Compound, Symmetry, Case, Method, Remark, Result, observed
SrLaBi, "I4/mmm, tetragonal", "(100) slab, 9.8 Å film", PBE, -, electron work function 2.8 eV, -
Ca2Mg4AsN3, "Cm, monoclinic", "neutral As vacancy defect, 50-atom cell", r²SCAN, -, total magnetization of the cell 1 Bohr magnetons; largest atomic spin magnetic moment 0.031 Bohr magnetons, -
MnFeTe2, "P-3m1, trigonal", -, PBE, -, lattice constant a 4.146 Å; cell parameter along the c axis 5.327 Å; crystallographic density Dx 7.662 g/cm3; mean nearest-neighbour distance 2.669 Å; minimum nearest-neighbour distance 2.664 Å, -
CaBi2Pb, P4/mmm, -, r²SCAN, -, lattice constant a 5.149 Å; cell parameter along the c axis 4.632 Å, -
molybdenum(IV) telluride, "P21/m, monoclinic", -, LDA, doubtful: it includes the strain energy of another functional's geometry, formation energy -0.3 eV/atom, "formation enthalpy = -84 kJ/mol (powder, 298.15 K, quoted from O'Hare and Hope)"
ordered GeS0.2Te0.8, "Cm, monoclinic", "(010) slab, 4.1 Å film", PBEsol, doubtful, theoretical minimum vertical band gap 0.594 eV, -
ordered Hf0.5Ti0.5N, "P4/mmm, tetragonal", "(110) slab, 10.9 Å film", PBEsol, -, electron work function 2.5 eV, -
Ag10Cu2Sn3Sb, "Pm, monoclinic", -, revPBE, -, average DOS within approximately ±0.4 eV of the Fermi level 0.258 states/eV per atom, -
ordered Ge0.5Si0.5O2, "P21/c, monoclinic", "(001) slab, 7.0 Å film", PBEsol, -, CBM depth below vacuum 4.3 eV, -
ordered Sn0.5Ge0.5Te, "Cm, monoclinic", "(010) slab, 4.3 Å film", HSE03, -, theoretical bandgap 0.8 eV, -
ZrTi3Te4P2, -, "neutral P vacancy defect (next to 4 Ti and 2 Zr) in a sheet, 20-atom cell, from the pure elements", LDA, doubtful: it includes the strain energy of another functional's geometry, E_form 4.2 eV, -
ordered Zr0.5Ti0.5N, "R-3m, rhombohedral", "neutral interstitial O atom, 32-atom cell, from the pure elements", optB88-vdW, doubtful: it includes the strain energy of another functional's geometry, E_form 1.3 eV, -
Ga3Al3As5Sb, P1, "neutral Sb-on-Al antisite (site 2 of 3), 24-atom cell", r²SCAN, -, mean outward displacement of first-shell atoms from the defect site 0.255 Å; maximum change in position of a host atom 0.946 Å, -
CsCl-type CoFe, -, "(110) slab, 8.0 Å film", PBE, -, magnetization M 2.3 μB/atom, -
Nb2AlC MAX phase, "P63/mmc, hexagonal", "neutral Nb on the Al site, 32-atom cell, from the pure elements", PET-MAD-S 1.6 (machine-learned potential), -, E_form 1.1 eV, -
ScGa3O6, R3, -, MACE-MPA-0 (machine-learned potential), -, ΔH_mix relative to Sc2O3 (R-3c) and Ga2O3 (R-3c) 25.08 meV per atom, -
BSb, F-43m, -, PBE+D4, -, volume 18 Å3/atom, -
orthorhombic zinc monoantimonide, "Pbca, orthorhombic", "(010) slab, 11.7 Å film", HSE06@PBE, -, CBM depth below vacuum 3.9 eV, -
B19 MoIr, -, "(001) slab, 9.7 Å film", r²SCAN, -, average DOS within approximately ±0.2 eV of the Fermi level 0.902 states/eV per atom, -
bridgmanite (MgSiO3), Pnma, "(100) surface, 9.9 Å film", PET-MAD-S 1.6 (machine-learned potential), -, surface formation energy 1.6 J/m², -
In3As2Sb, "P3m1, trigonal", "neutral As vacancy defect (site 2 of 4), 36-atom cell", PBEsol, -, mean outward displacement of first-shell atoms from the defect site -0.335 Å; maximum change in position of a host atom 0.612 Å, -
CoCu, R-3m, "neutral Cu vacancy, 32-atom cell, Co-rich", MACE-MPA-0 (machine-learned potential), -, E_form 1.5 eV, -
V2S2SeTe, "P3m1, trigonal", "Sc-on-vanadium substitution (next to 3 Se and 3 Te), 12.5% Sc", PBE+D3(BJ), -, lattice constant a 3.257 Å; cell parameter along the c axis 12.44 Å; mean dopant–neighbour distance over the 6 closest atoms 2.708 Å; per-atom volume change ΔV/V0 2.406 %, -
InBi, P4/nmm, "(100) surface, 14.9 Å film", MS2, -, theoretical bandgap 0.0 eV, -
Si2CGe, "P3m1, trigonal", -, GFN1-xTB (tight binding), -, average DOS within approximately ±0.4 eV of the Fermi level 0.142 states/eV per atom, -
NiCo2SiGe, "P-6m2, hexagonal", "Fe-on-Ni substitution, under +1.5% of biaxial strain in the (0001) plane (on the ordered crystal's own axes), 1 in 6", PBE, -, average DOS within approximately ±0.4 eV of the Fermi level 0.935 states/eV per atom; spin polarisation near the Fermi level -39.61 %; total magnetization of the cell 9.441 Bohr magnetons; largest atomic spin magnetic moment 1.048 Bohr magnetons, -
In2AlPAs2, "Cm, monoclinic", "neutral In vacancy defect, 30-atom cell, from the pure elements", r²SCAN, -, E_form 4.0 eV, -
tungsten monophosphide, -, "(100) film, about 9 Å thick, with Sb for the outermost P", PBE, -, mean nearest-neighbour distance 2.531 Å; geometric thickness (center to center of the outermost atoms) 9.036 Å; distance from a substituted site to the nearest host atom in the film 2.926 Å, -
ordered Ga0.75Al0.25As, "Cm, monoclinic", "neutral Ga vacancy defect (site 1 of 3), 32-atom cell", PBE+D3(BJ), "doubtful: the moment doesn't fit the electron count, so bands are partly filled on this k-mesh", theoretical largest Eg near the Fermi energy 0.363 eV; theoretical gap between the highest occupied and lowest unoccupied levels 0.000 eV, "Ga0.75Al0.25As (alloy, F-43m): band gap = 1.81 eV (film, 300 K, direct, reflectivity)"
β-indium(II) selenide, -, "sheet, 3 layers", rVV10, -, IP 5.6 eV, -
MgZnGe2O6, "C2/c, monoclinic", -, PBE+D3(BJ), -, conduction-band effective mass 0.31 m_0, -
TaSiC2, R3m, "(11-20) surface, 9.6 Å film", PBE, -, mean nearest-neighbour distance 1.916 Å; height difference between the highest and lowest nuclei in the film 8.212 Å; minimum nearest-neighbour distance 1.810 Å, -